Simulation summary

AgVI4 (C2, No. 5)
functional: HSE06
net magnetization: 0.00 Bohr magnetons per atom

SrCaP4O8 (Cm, No. 8)
functional: MACE-MPA-0+D3(BJ) (machine-learned potential)
ΔE_f: -2.18 eV atom⁻¹

CsGeSbCl6 (P312, No. 149), lattice parameters set to CsGeSbBr6 values
functional: GW (G0W0 from r2SCAN)
computed minimum direct band gap: 4.753 eV

Ti5Co3 (P4/mmm, No. 123)
functional: PBEsol
ΔE_f: -0.34 eV atom⁻¹

TiCo2Ni (I-4m2)
functional: r2SCAN
remark: doubtful
net magnetization: 0.59 Bohr magnetons per atom

strontium nickel niobate (Sr3NiNb2O9) (P-3m1, No. 164)
functional: optB88-vdW
remark: doubtful
electron effective mass: 0.99 m₀

carbon disulphide (CS2) (P42/mnm, No. 136)
functional: HSE06+D3
computed minimum direct band gap: 4.067 eV
C11: 2.11 GPa
C12: 2.36 GPa
C13: 2.61 GPa
C33: 4.59 GPa
C44: 1.13 GPa

Ca3SnF2 (Cmcm, No. 63), at a pressure of 2 GPa
functional: r2SCAN
volume per atom: 22.1 Å3/atom

bismuth oxytelluride (Bi2O2Te) (I4/mmm, No. 139), uniaxial [110] strain of +1%
functional: HSE06
computed band gap: 0.32 eV

IrRuZnGa (F-43m, No. 216)
functional: PBEsol
volume per atom: 13.4 Å3/atom

Ru7Pt (Fmm2, No. 42), uniaxial [010] strain of -2%
functional: r2SCAN
density of states N(E) averaged over approximately E_F ± 0.2 eV: 0.830 states/eV per atom
strain energy: 10.66 meV per atom
tension-positive uniaxial stress: -12.14 GPa

Hg3ZrSe2Br6 (P21/c, No. 14)
functional: r2SCAN
volume per atom: 31.2 Å3/atom
experimental value: volume = 29.88 Å³/atom (diffraction)

Bi2InSe4Cl (C2/m, No. 12)
functional: r2SCAN
remark: doubtful: it relaxed to a cell whose proportions differ from the given one's by over 8%
volume per atom: 27.8 Å3/atom

Sr2Pt4AgBi3 (P-4m2, No. 115)
functional: LDA
density of states N(E) averaged over approximately E_F ± 0.2 eV: 0.473 states/eV per atom

NiAl2S4 (C2/m, No. 12)
functional: r2SCAN
G_H: 42.93 GPa
Hill-averaged Young's modulus: 110.6 GPa
largest local spin magnetic moment μ_spin: 1.408 μB
Poisson's ratio (Voigt–Reuss–Hill average): 0.288
longitudinal sound speed in the polycrystalline material: 6.479 km/s
S-wave velocity of the polycrystalline material: 3.534 km/s

BiInSe3 (R3m, No. 160)
functional: LDA
hole effective mass (harmonic mean over directions): 0.323 m₀